Formula; Space group; System; Method; Remark; Cell volume per atom [Å3/atom]; experiment
intermetallic RhNiAgIn3; Amm2, no. 38; -; DFT (PBEsol); -; 16.7; -
zirconium nickel silicide ZrNiSi3; Cmmm, no. 65; at 3 GPa; HISS+SOC; -; 14.4; -
intermetallic Nb2Co2Al; Immm, no. 71; -; DFT (PBEsol); -; 14.0; -
Hg2Mg5S4Se3; R3m; +4.5% biaxial strain in the (11-20) plane; DFT (r2SCAN); -; 26.3; -
intermetallic TiAl2; I4_1/amd, no. 141; -1.5% biaxial strain in the (001) plane; DFT (r2SCAN); -; 15.4; unstrained TiAl2 (Cmmm): volume 16.09 Å³/atom (diffraction)
francium bismuth antimonide Fr9Bi2Sb; Immm, no. 71; -; hybrid DFT (HSE06); -; 54.8; -
C3H6N8O; P2_1/c, no. 14; at 2 GPa; r²SCAN+D3(BJ); -; 8.6; C3H6N8O (P21/c) at ambient pressure: volume 9.62 Å³/atom (116 K, diffraction)
intermetallic FeIr6Al; P4/mmm, no. 123; spins parallel; DFT-LDA; -; 13.4; -
selenium(IV) oxide; Pmc2_1, no. 26; +1.5% biaxial strain in the (100) plane; rev-vdW-DF2; doubtful: it relaxed to a cell whose proportions differ from the given one's by over 8%; 14.6; unstrained SeO2 (P42/mbc): volume 14.58 Å³/atom (139 K, diffraction)
lanthanum yttrium indium sulfide La2YIn3S6; C2/m, no. 12; -; SevenNet-0 (machine-learned potential); -; 27.6; -
cyclohexasulfur (sulphur); -; -; HSE06+D3; -; 26.0; volume 24.10 Å³/atom (diffraction)
Ba6GaBiSb; P-6; -; DFT (PBEsol); -; 40.4; -
Ge3Si4C3; Cm, no. 8; at 8 GPa; GFN1-xTB (tight binding); doubtful: it relaxed to a cell whose proportions differ from the given one's by over 8%; 14.6; -
HfBaSb2O8; C2/m, no. 12; +1.5% biaxial strain in the (001) plane; hybrid DFT (HSE06); -; 17.9; -
oxygen; I4/mmm, no. 139; at 6 GPa; DFT-LDA; -; 8.6; -
intermetallic RuBi2; Fm-3m, no. 225; -; DFT-LDA; -; 23.6; -